Calculated properties

With PBE0, we obtain for hexagonal WO3 (P6/mmm) a calculated band-gap energy of 2.2 eV. In experiments on WO3 (P6/mmm), the band gap is 2.81 eV (nanostructure, UV-vis diffuse reflectance).

With PBE0, we obtain for ordered Si0.5Ge0.25Sn0.25 (Pmm2) ((001)-plane biaxial strain: -2.4%) a calculated band-gap energy of 1.1 eV.

Calculations on InGaZnO4 (R3m) (+1.6% biaxial strain in the (0001) plane) with HSEsol yield a calculated band-gap energy of 2.7 eV. When unstrained InGaZnO4 (R-3m) is measured, the band gap is 3.27 eV (powder, optical gap).

With DFT (PBEsol), we obtain for NbGeSiO6 (P2) a calculated band-gap energy of 0.0 eV.

Calculations on Pd3Ni5Si8 (Pm) ((010)-plane biaxial strain: -1.5%) with PW91 yield a calculated band-gap energy of 0.0 eV.

With HSE06@PBE, we obtain for rutile GeO2 a calculated band-gap energy of 3.0 eV. When it is measured, the band gap is 4.68 eV (rutile).

Calculations on AuCuCl2 (R3m) (at 1.5 GPa) with PBE+D3(BJ) yield a calculated band-gap energy of 0.3 eV.

With DFT-LDA, we obtain for CaSrHf2O6 (P4/mmm) (external pressure of 3 GPa) a calculated band-gap energy of 3.6 eV.

With HSE06@PBE, we obtain for SnGeSi2O8 (Pm) ((100) plane strained biaxially by -2.25%, remaining dimensions unchanged) a calculated band-gap energy of 4.9 eV.

Calculations on InSc3O6 (R-3) with DFT (PBE) yield a calculated band-gap energy of 4.0 eV.

With HSEsol, we obtain for Cd4AsPCl2 (P1) a calculated band-gap energy of 1.0 eV.

Calculations on In2GaAlSe6 (Cm) with HSE06@PBE yield a calculated band-gap energy of 1.2 eV.

With DFT (PBE), we obtain for Pt2AuAg (P2/m) (-0.75% biaxial strain in the (001) plane) a calculated band-gap energy of 0.0 eV.

Calculations on ScIn3O6 (Cm) with DFT (r2SCAN) yield a calculated band-gap energy of 2.4 eV.

Calculations on Ba2ZrTiO6 (Pmm2) with mBJ yield a calculated band-gap energy of 3.2 eV. In experiments on Ba2ZrTiO6 (alloy, Pm-3m), the band gap is 3.3 eV (diffuse reflectance).

With HSE06@PBE, we obtain for Hf3Si3N8 (C2) (at 5 GPa) a calculated band-gap energy of 3.0 eV.